Computed values

| compound | symmetry | case | theory | remark | result | lab value |
|---|---|---|---|---|---|---|
| monoclinic La₅Ta₂O₁₂ | C2/m | - | HSE06 | - | formation energy -3.40 eV/atom | - |
| Ga4AlP5 | R3m | - | optB88-vdW | - | hole effective mass mh* harmonically averaged over directions 0.227 m_0 | - |
| MgZn2Se3 | P3m1 | - | PET-MAD-S 1.6 (machine-learned potential) | - | lowest optical phonon frequency at Γ (imaginary shown as negative) 48.60 cm-1 | - |
| CaHgI2 | R-3m | - | LDA | - | atomic volume 36.1 Å^3/atom | - |
| cubic Ru₂CuAl | Fm3̄m | - | HSE06 | - | formation energy -0.07 eV/atom | - |
| tetragonal CsNaHgSe₂ | I4̄m2 | - | TASK | - | hole effective mass mh* harmonically averaged over directions 0.657 m_0 | - |
| orthorhombic ZrO₂ | Pbca | fixed SnO₂ cell | HISS | - | computed smallest direct gap 6.452 eV | unstrained ZrO2 (monoclinic, P21/c): smallest direct gap 5.3 eV (electron energy loss spectroscopy) |
| monoclinic NbNi₄Ga | C2/m | ε_biax = +1% in the (010) plane | HSE06 | doubtful: it relaxed to a cell whose proportions differ from the given one's by over 8% | atomic volume 12.2 Å^3/atom | - |
| orthorhombic Mg₃ZnO₄ | Pmmm | -3% strain applied along the [010] axis | rigid-ion Morse (force field) | - | strain energy per atom 7.376 meV atom⁻¹; longitudinal stress in uniaxial tension (+) or compression (−) -8.861 GPa | - |
| tetragonal Sc₂HgAl | P4/mmm | - | SOGGA | - | atomic volume 19.8 Å^3/atom | - |
| tetragonal TiVC | I4₁md | - | r2SCAN | - | ρab (phonon-limited, 300 K) 45.33 μΩ-cm; 300 K lattice-scattering resistivity along c 170.3 μΩ-cm; electron-phonon mass enhancement parameter λ 0.282; mean free path of electrons at 300 K 3.687 nm | - |
| monoclinic Rb₂Cd₂SSe₂ | C2/m | - | PBEsol | - | formation energy -0.88 eV/atom | - |
| Ba4RhAsBrCl | P2/m | - | EV93 | - | CBM effective mass 0.54 m_0 | - |
| A15 Ti₃Pd | - | - | OFR2 | - | density of electronic states g(E) within roughly 0.2 eV on either side of the Fermi level 1.335 states/eV per atom | - |
| rhombohedral Sc₂PbHfO₆ | R3 | - | PBEsol | - | atomic volume 12.8 Å^3/atom | - |
| monoclinic Ba₂GeSe₄ | P2₁/m | - | PET-OMAD-S (machine-learned potential) | - | atomic volume 30.1 Å^3/atom | volume 30.72 Å³/atom (diffraction) |
| K4SiCN4 | C2/m | - | r2SCAN | - | mean bond length at the C site for 2-fold coordination 1.240 Å; mean bond length at the Si site for 2-fold coordination 1.598 Å | - |
| cubic TaMn₄Ru | F4̄3m | - | HSE06 | - | lowest optical phonon frequency at Γ (imaginary shown as negative) 154.3 cm-1 | - |
| trigonal TiSi₂O₆ | P3̄1m | - | r2SCAN+rVV10 | - | formation energy -3.06 eV/atom | - |
| cubic CrRh₃ | Pm3̄m | - | SCAN | - | total magnetic moment per atom 0.46 μB per atom | - |
| NbMoS4 | Amm2 | - | TASK | - | density of electronic states g(E) within roughly 0.2 eV on either side of the Fermi level 0.393 states/eV per atom | - |
| YZn6Sb | P4/mmm | on the lattice of YPd6Sb | r2SCAN | - | computed E_gap 0.00 eV | - |
| Ru2Al3 | I4/mmm | +2% uniaxial strain along [100] | r2SCAN | - | lowest optical phonon frequency at Γ (imaginary shown as negative) 144.7 cm-1 | - |
| Ba2BiSbO6 | C2/m | - | HSE06 | - | computed smallest direct gap 3.956 eV | - |